1. LiO3Ta (space group P4/mbm, tetragonal): MACE-MPA-0 (machine-learned potential) atomic volume 11.7 A^3/atom; vs lab value: LiO3Ta (R3c): volume 10.57 Å³/atom (293 K, diffraction)
2. La2ScTaO7 (space group Cmmm), on the lattice of La2LuTaO7: DFT (r2SCAN) (remark: doubtful) harmonic mean of the directional hole effective masses 1.409 mₑ
3. LuPt4Zr (space group F-43m, cubic): PET-OMat-S (machine-learned potential) atomic volume 18.0 A^3/atom
4. GeO4Sn (space group Pmn21, orthorhombic): MACE-MPA-0+D3(BJ) (machine-learned potential) enthalpy of formation -1.87 eV per atom
5. AlB3N4 (space group Pm, monoclinic), under uniaxial strain of -1% in the [100] direction: rev-vdW-DF2 unit cell dimension a 4.427 angstrom, unit cell dimension b 2.634 angstrom, length of lattice vector c 5.217 angstrom, ρ 3.172 g cm⁻³, mean nearest-neighbour (NN) spacing 1.542 angstrom, minimum first-shell coordination distance d_min of Al 1.820 angstrom
6. C2Zr (space group I41/amd, tetragonal), cell parameters taken from ZrO2: DFT (PBE) electronic DOS in a window of about ±0.2 eV centered on the Fermi energy 0.498 states/eV per atom
7. BiLi2O4Sb (space group Pmma, orthorhombic): mBJ harmonic mean of the directional hole effective masses 0.580 mₑ
8. 51R-CSi, under uniaxial strain of -0.75% in the [0001] direction: Tersoff (force field) strain energy per atom 0.997 meV/atom, uniaxial stress (+ tensile, − compressive) -4.240 GPa
9. ScGaAl6N8 (space group C2/m), +1.5% biaxial strain in the (100) plane, other dimensions held: DFT (PBEsol) harmonic mean of the directional hole effective masses 0.514 mₑ, strain energy per atom 6.576 meV/atom, average in-plane stress (σ_xx + σ_yy)/2 (tensile > 0) 7.842 GPa
10. CaCdPF (space group P4/nmm): PET-MAD-S 1.6 (machine-learned potential) bulk modulus B_0 62 GPa
11. Sr2YInSe5 (space group Cmc21): HSE06@PBE theoretical minimum direct energy gap 2.170 eV
12. Al3N2P (space group Cmc21, orthorhombic): MACE-MPA-0 (machine-learned potential) lowest optical phonon frequency at Γ (imaginary shown as negative) 155.9 cm⁻¹
13. BaClF (space group P4/nmm, tetragonal), (100) plane strained biaxially by -1.5%: PBEsol+D3 atomic volume 22.0 A^3/atom; vs lab value: unstrained BaClF (P4/nmm): volume 23.25 Å³/atom (diffraction)
14. hexagonal MoP, [11-20] axis strained by -3%, remaining dimensions unchanged: DFT (PBE) lowest optical phonon frequency at Γ (imaginary shown as negative) 409.3 cm⁻¹
15. CsGe2I6Rb (space group P4/mmm, tetragonal): DFT (PBEsol) ρ 4.638 g cm⁻³, mean nearest-neighbour (NN) spacing 3.170 angstrom, unit cell dimension a 5.862 angstrom, length of lattice vector c 11.72 angstrom, ⟨d⟩ from the Ge site to its 6 NNs 2.931 angstrom
16. LiPbSi (space group P63/mmc, hexagonal): DFT (PBE) atomic volume 21.9 A^3/atom
17. GeO8Sn3 (space group Immm, orthorhombic), biaxially strained by +1.5% in the (100) plane, cell otherwise fixed: DFT (r2SCAN) electron band mass 0.21 mₑ
18. MoO6W (space group Cmcm, orthorhombic), (001) plane strained biaxially by -4.5%: DFT (PBEsol) unit cell dimension a 7.173 angstrom, unit cell dimension b 7.586 angstrom, length of lattice vector c 7.587 angstrom, ρ 6.047 g cm⁻³, mean nearest-neighbour (NN) spacing 1.786 angstrom, longest Mo bond length in the first coordination shell 1.917 angstrom
19. MoSe6Te2W3 (space group P3m1, trigonal), (0001) plane strained biaxially by -0.75%: HSE06@PBE theoretical minimum direct energy gap 1.852 eV
20. AlAs2B (space group R3m, rhombohedral): DFT (PBE) atomic volume 18.6 A^3/atom
21. NbPtSe4 (space group C2/m, monoclinic): vdW-DF2 atomic volume 26.0 A^3/atom
22. Mo3N4Ta (space group P2/m, monoclinic), under uniaxial strain of +1.5% in the [001] direction: DFT (r2SCAN) unit cell dimension a 4.931 angstrom, unit cell dimension b 2.874 angstrom, length of lattice vector c 5.806 angstrom, ρ 10.59 g cm⁻³, mean nearest-neighbour (NN) spacing 2.193 angstrom, minimum first-shell coordination distance d_min of Ta 2.196 angstrom
23. GaInSeTe (space group Ima2, orthorhombic), (001) plane strained biaxially by -2.4%: PET-OMat-S (machine-learned potential) strain energy per atom 5.161 meV/atom, average in-plane stress (σ_xx + σ_yy)/2 (tensile > 0) -1.216 GPa
24. wurtzite CdTe (space group P63mc): DFT (PBE) elastic stiffness constant C33 61.82 GPa, elastic stiffness constant C44 11.01 GPa, ν_H 0.335, longitudinal sound velocity v_l (polycrystalline) 3.085 km s⁻¹, polycrystalline shear wave velocity 1.538 km s⁻¹, Debye temperature derived from elastic moduli 155.2 K; vs lab value: CdTe (F-43m): Debye temperature 160 K (calorimetric, limit T to 0 K); CdTe (zincblende, F-43m): Poisson's ratio 0.41, longitudinal speed of sound 3.4 km/s (300 K), transverse speed of sound 1.7 km/s (300 K)